Simulation summary

Task: estimate the MACE-MPA-0 (machine-learned potential) result for Y6SnSiC2 (Fm-3m).
Answer: G_H 59.82 GPa, E_Hill 145.5 GPa, C11 168.7 GPa, C12 43.61 GPa, C44 58.06 GPa and Poisson's ratio (Voigt–Reuss–Hill average) 0.216

Task: estimate the PET-MAD-S 1.6+D3(BJ) (machine-learned potential) result for Ba4Te3O (Pm-3m).
Answer: G_H 23.17 GPa, E_Hill 56.85 GPa, C11 86.06 GPa, C12 9.02 GPa, C44 16.28 GPa and Poisson's ratio (Voigt–Reuss–Hill average) 0.227

Q: What does BEEF-vdW give for Ag2HgSnS2Se2 (Fmm2)?
A: The G_H is 11.43 GPa, the E_Hill is 31.34 GPa, the Poisson's ratio (Voigt–Reuss–Hill average) is 0.370, the longitudinal sound velocity v_l (polycrystalline) is 3.153 km/s, the aggregate shear-wave velocity V_S is 1.431 km/s and the θ_D from elastic constants is 157.9 K.

Q: What does PET-OMAD-S (machine-learned potential) give for orthorhombic AgCu3 (#47)?
A: The G_H is 37.49 GPa, the E_Hill is 103.4 GPa, the Poisson's ratio (Voigt–Reuss–Hill average) is 0.379, the longitudinal sound velocity v_l (polycrystalline) is 4.445 km/s, the aggregate shear-wave velocity V_S is 1.961 km/s and the θ_D from elastic constants is 282.4 K.

Task: estimate the PBEsol result for trigonal Cd4Hg2SeTe5 (#156).
Answer: G_H 13.71 GPa, E_Hill 37.13 GPa, C11 64.97 GPa, C12 33.75 GPa, C13 29.10 GPa and C33 68.36 GPa

Q: What does PET-OMAD-S (machine-learned potential) give for LuSc2Ga2N5 (R-3m)?
A: The G_H is 102.0 GPa, the E_Hill is 261.0 GPa, the C11 is 394.2 GPa, the C12 is 128.5 GPa, the C13 is 86.03 GPa and the C33 is 386.3 GPa.

Task: estimate the EAM (force field) result for MoPt2Cu (Pmmm).
Answer: G_H 55.01 GPa, E_Hill 151.6 GPa, Poisson's ratio (Voigt–Reuss–Hill average) 0.378, longitudinal sound velocity v_l (polycrystalline) 4.194 km/s, aggregate shear-wave velocity V_S 1.858 km/s and θ_D from elastic constants 257.1 K

Q: What does PBEsol give for trigonal F6Na2Sn (#162)?
A: The G_H is 22.52 GPa, the E_Hill is 57.40 GPa, the C11 is 64.95 GPa, the C12 is 24.88 GPa and the C13 is 33.89 GPa.

Task: estimate the SevenNet-0 (machine-learned potential) result for cubic IORb3 (#221).
Answer: G_H 7.89 GPa, E_Hill 19.70 GPa, C11 28.33 GPa, C12 5.43 GPa, C44 6.12 GPa and Poisson's ratio (Voigt–Reuss–Hill average) 0.249

Task: estimate the PET-OMat-S (machine-learned potential) result for trigonal Cu2LaMgP2 (#164).
Answer: G_H 41.62 GPa, E_Hill 108.1 GPa, C11 195.1 GPa, C12 67.07 GPa, C13 58.71 GPa and C33 97.98 GPa

Task: estimate the SevenNet-l3i5 (machine-learned potential) result for tetragonal Pd5PtV2 (#139) (remark: not the ground state).
Answer: G_H 71.05 GPa, E_Hill 189.4 GPa, C11 298.8 GPa, C12 104.5 GPa, C13 158.6 GPa and C33 257.9 GPa

Task: estimate the MACE-MPA-0 (machine-learned potential) result for tetragonal Mg3Rh4Ti (#123).
Answer: G_H 63.67 GPa, E_Hill 164.9 GPa, C11 231.6 GPa, C12 84.62 GPa, C13 98.24 GPa and C33 185.4 GPa

Task: estimate the MACE-MPA-0 (machine-learned potential) result for tetragonal O4SiTi (#119).
Answer: G_H 87.88 GPa, E_Hill 231.0 GPa, C11 315.6 GPa, C12 147.2 GPa, C13 160.2 GPa and C33 297.7 GPa

Task: estimate the rVV10 result for monoclinic As5PSn6 (#8).
Answer: G_H 19.60 GPa, E_Hill 49.15 GPa, frequency of the highest optical mode at Γ in the computed cell 268.6 cm⁻¹, mixing enthalpy with respect to C2/m SnP and C2/m SnAs 2.349 meV per atom and Poisson's ratio (Voigt–Reuss–Hill average) 0.254

Q: What does PET-OMat-S (machine-learned potential) give for orthorhombic CaGa4YZn2 (#38)?
A: The G_H is 28.35 GPa, the E_Hill is 73.50 GPa, the Poisson's ratio (Voigt–Reuss–Hill average) is 0.296, the longitudinal sound velocity v_l (polycrystalline) is 4.128 km/s, the aggregate shear-wave velocity V_S is 2.221 km/s and the θ_D from elastic constants is 274.5 K.

Q: What does PET-OMAD-S+D3(BJ) (machine-learned potential) give for monoclinic CsI6In2Rb (#8)?
A: The G_H is 2.77 GPa, the E_Hill is 7.55 GPa, the Poisson's ratio (Voigt–Reuss–Hill average) is 0.363, the longitudinal sound velocity v_l (polycrystalline) is 1.676 km/s, the aggregate shear-wave velocity V_S is 0.778 km/s and the θ_D from elastic constants is 73.97 K.

Task: estimate the PET-OMAD-S+D3(BJ) (machine-learned potential) result for monoclinic AlGaPSb (#9).
Answer: G_H 35.90 GPa, E_Hill 91.73 GPa, frequency of the highest optical mode at Γ in the computed cell 438.9 cm⁻¹, mixing enthalpy with respect to I-42d Al2PSb and I-42d Ga2PSb 4.569 meV per atom, Poisson's ratio (Voigt–Reuss–Hill average) 0.278 and empirically predicted hardness H_V 5.421 GPa

Q: What does LDA give for rock-salt CaTe (#225)?
A: The G_H is 27.59 GPa, the E_Hill is 68.61 GPa, the C11 is 104.9 GPa, the C12 is 14.37 GPa, the C44 is 19.58 GPa and the frequency of the highest optical mode at Γ in the computed cell is 182.1 cm⁻¹.

Task: estimate the PBEsol result for Al3B3As4Sb2 (P3m1).
Answer: G_H 40.47 GPa, E_Hill 103.9 GPa, C11 126.3 GPa, C12 42.77 GPa, C13 52.30 GPa and C33 189.6 GPa

Task: estimate the MACE-MPA-0 (machine-learned potential) result for Sr4ZnMg (P4/mmm).
Answer: G_H 11.72 GPa, E_Hill 28.95 GPa, C11 36.35 GPa, C12 6.58 GPa, C13 12.88 GPa and C33 26.59 GPa

Q: What does MACE-MPA-0 (machine-learned potential) give for Ge5C3 (R3m)?
A: The G_H is 32.21 GPa, the E_Hill is 83.63 GPa, the C11 is 195.3 GPa, the C12 is 69.18 GPa, the C13 is 23.25 GPa and the C33 is 79.24 GPa.

Task: estimate the PET-MAD-S 1.6 (machine-learned potential) result for rhombohedral GePbSi8 (#160).
Answer: G_H 44.45 GPa, E_Hill 111.0 GPa, C11 137.0 GPa, C12 43.33 GPa, C13 37.39 GPa and C33 153.8 GPa

Q: What does MACE-MPA-0 (machine-learned potential) give for SrCaO2 (I41/amd)?
A: The G_H is 63.56 GPa, the E_Hill is 155.2 GPa, the C11 is 173.3 GPa, the C12 is 48.09 GPa, the C13 is 50.97 GPa and the C33 is 186.9 GPa.

Q: What does PET-OMat-S (machine-learned potential) give for K3Ag3Sb2 (R-3m)?
A: The G_H is 7.59 GPa, the E_Hill is 20.12 GPa, the C11 is 31.14 GPa, the C12 is 10.26 GPa, the C13 is 13.73 GPa and the C33 is 35.88 GPa.

Q: What does PET-OMat-S (machine-learned potential) give for trigonal Ca2SnTe3 (#164)?
A: The G_H is 23.03 GPa, the E_Hill is 57.32 GPa, the C11 is 64.63 GPa, the C12 is 18.74 GPa, the C13 is 26.93 GPa and the C33 is 62.09 GPa.

Q: What does PET-MAD-S 1.6 (machine-learned potential) give for triclinic BaCu2S3SeSi (#1)?
A: The G_H is 19.35 GPa, the E_Hill is 49.93 GPa, the Poisson's ratio (Voigt–Reuss–Hill average) is 0.290, the longitudinal sound velocity v_l (polycrystalline) is 3.940 km/s, the aggregate shear-wave velocity V_S is 2.143 km/s and the θ_D from elastic constants is 250.1 K.

Q: What does SevenNet-0 (machine-learned potential) give for tetragonal AuHfMoZr (#99) (remark: doubtful: it relaxed to a cell whose proportions differ from the given one's by over 8%)?
A: The G_H is 24.67 GPa, the E_Hill is 70.42 GPa, the C11 is 204.2 GPa, the C12 is 148.9 GPa, the C13 is 142.9 GPa and the C33 is 181.8 GPa.

Q: What does CHGNet 0.3.0 (machine-learned potential) give for BaMgSO (Cmcm)?
A: The G_H is 18.60 GPa, the E_Hill is 49.65 GPa, the frequency of the highest optical mode at Γ in the computed cell is 584.5 cm⁻¹, the Poisson's ratio (Voigt–Reuss–Hill average) is 0.335, the longitudinal sound velocity v_l (polycrystalline) is 4.247 km/s and the aggregate shear-wave velocity V_S is 2.117 km/s.

Q: What does PET-OMAD-S (machine-learned potential) give for C15 TaV2 (Fd-3m)?
A: The G_H is 48.57 GPa, the E_Hill is 133.6 GPa, the C11 is 250.5 GPa, the C12 is 142.6 GPa, the C44 is 45.27 GPa and the Poisson's ratio (Voigt–Reuss–Hill average) is 0.375.
When it is measured, the shear modulus is 47.8 GPa (10 K, resonant ultrasound spectroscopy) and the Poisson's ratio is 0.375 (300 K, resonant ultrasound spectroscopy). When TaV2 (alloy, Im-3m) is measured, the Young's modulus is 143.8 GPa (295 K, resonant ultrasound spectroscopy).

Q: What does PET-OMat-S (machine-learned potential) give for rhombohedral NaS2Sc (#160)?
A: The G_H is 25.13 GPa, the E_Hill is 64.81 GPa, the C11 is 107.4 GPa, the C12 is 32.83 GPa, the C13 is 22.83 GPa and the C33 is 92.94 GPa.

Q: What does PET-OMat-S+D3(BJ) (machine-learned potential) give for MgCdZn3Se5 (R3m)?
A: The G_H is 19.99 GPa, the E_Hill is 53.59 GPa, the C11 is 87.61 GPa, the C12 is 40.55 GPa, the C13 is 36.98 GPa and the C33 is 101.3 GPa.

Task: estimate the PBEsol result for Sc3InN4 (Pmmm).
Answer: G_H 137.4 GPa, E_Hill 336.7 GPa, Poisson's ratio (Voigt–Reuss–Hill average) 0.225, longitudinal sound velocity v_l (polycrystalline) 8.379 km/s and aggregate shear-wave velocity V_S 4.989 km/s